| Crystal | Space group | System | Method | Calculated band gap [eV] | experimental value |
|---|---|---|---|---|---|
| GaBP₂ | P3m1, trigonal | pressurized to 3 GPa | GW (G₀W₀@PBE) | 0.91 | - |
| D022-Ga₃Ti | I4/mmm, tetragonal | (001) in-plane biaxial strain of +0.5% | PBEsol | 0.00 | unstrained Ga3Ti (tetragonal, I4/mmm): band gap = 0 eV (a metal, no gap) |
| wurtzite CdS | P63mc | +1% biaxial strain in the (0001) plane | PBE+D3(BJ) | 1.34 | unstrained CdS (P63mc): band gap = 2.4 eV (bulk) |
| ZrSiS | P4/nmm, tetragonal | - | LAK | 0.00 | band gap = 0 eV (tetragonal layered, metallic, no gap) |
| Al₃PAs₂ | P3m1, trigonal | - | PBE | 1.42 | - |
| rock-salt KCl | - | - | HSE06 | 6.60 | band gap = 8.4 eV (direct) |
| MoTiN | I4̄m2, tetragonal | - | PW91 | 0.00 | - |
| AgGa | P-6m2 | - | PBE+D3(BJ) | 0.00 | - |
| NbZn2 | Fd-3m | on the lattice of ZrZn2 | r2SCAN | 0.00 | - |
| fcc Ca | Fm3̄m, cubic | pressurized to 3 GPa | r²SCAN+D3(BJ) | 0.00 | Ca (Fm-3m) at ambient pressure: band gap = 0 eV (a metal, no gap) |
| Ag3Sn | Pm-3m | - | BLYP | 0.00 | Ag3Sn (Pmmn): band gap = 0 eV (a metal, no gap) |
| half-Heusler GaLiSi | - | - | HSE06 | 0.71 | - |